First-principles data

Q: What does PET-MAD-S 1.6 (machine-learned potential) give for ReMoO6 (Cmmm)?
A: The B0 is 177 GPa.

Q: What does GGA-PBEsol give for BiNbLi2O6 (No. 148)?
A: The minimum optical phonon frequency ω_min at the Γ point (imaginary modes negative) is 124.0 1/cm.

Q: What does GGA-PBE give for ordered Sn0.4Si0.6 (No. 160) (on the lattice of Ge2Si3)?
A: The electronic density of states near the Fermi level (within about 0.2 eV) is 0.084 states/eV per atom.

Task: estimate the PBE+D3(BJ) result for Nb2Mo2Se5Te3 (Pm) (+0.8% uniaxial strain along [001]).
Answer: longest Mo–neighbour distance in the first coordination sphere 2.723 Å and mean ε_trans -0.133 %

Q: What does MS2 give for a two-dimensional crystal of CrSBr (-1.2% uniaxial strain in its plane, at right angles to a shortest lattice vector)?
A: The VBM depth below vacuum is 6.5 eV.

Task: estimate the GGA-PBEsol result for CuSbS2 (No. 62).
Answer: hole effective mass (harmonic mean over directions) 2.367 m_e

Task: estimate the HSE06@PBE result for GeO2 (No. 20).
Answer: calculated energy band gap 5.1 eV
When GeO2 (rutile, P42/mnm) is measured, the band gap is 4.6 eV (single crystal, spectroscopic ellipsometry).

Q: What does GGA-PBEsol give for a two-dimensional crystal of ZnSnSSe (+1% uniaxial strain in its plane, at right angles to a shortest lattice vector)?
A: The E_strain is 0.032 meV per atom and the 2D uniaxial stress σ (positive in tension) is 0.065 N/m.

Task: estimate the HSE06@PBE result for Ga6ZnSiN8 (No. 111) (+3.6% shear strain between [110] and [001]).
Answer: calculated minimum direct energy gap 3.053 eV

Q: What does GGA-PBEsol give for Cr2Mo4CN5 (No. 156) (-3.6% biaxial strain in the (0001) plane)?
A: The electronic density of states near the Fermi level (within about 0.4 eV) is 0.505 states/eV per atom, the E_strain is 55.44 meV per atom and the mean biaxial stress (tension positive) is -28.09 GPa.

Q: What does PW91 give for AlN (+2.4% shear strain between [0001] and [11-20])?
A: The electron effective mass m* is 0.30 m_e.

Task: estimate the GGA-PBEsol result for Ti2N2O (No. 36).
Answer: isotropic shear modulus μ (Hill approximation) 27.96 GPa, Hill-averaged Young's modulus 76.97 GPa, isotropic Poisson ratio (VRH) 0.377, longitudinal sound velocity vl (polycrystalline) 7.033 km/s and shear sound speed (polycrystalline) 3.131 km/s

Task: estimate the GGA-PBEsol result for MgZn6O7 (C2/m) (+1.2% uniaxial strain along [010]) (remark: doubtful).
Answer: hole effective mass (harmonic mean over directions) 1.029 m_e

Task: estimate the GGA-PBEsol result for AuFeV2 (No. 123) (at 4 GPa).
Answer: a-axis length 3.110 Å, lattice parameter c 5.426 Å, density ρ 11.22 g/cm^3, average nearest-neighbor distance 2.429 Å, shortest center-to-vertex distance in the Fe coordination polyhedron 2.474 Å and longest Fe–neighbour distance in the first coordination sphere 2.713 Å

Q: What does GGA-PBEsol give for siderite (FeCO3) (R-3c) (+1.6% biaxial strain in the (0001) plane)?
A: The perpendicular strain ε⊥ along the (0001) normal is -1.939 %.

Task: estimate the optB88-vdW result for CuAu-type BiNa (remark: without LO-TO splitting).
Answer: top zone-centre optical mode 165 1/cm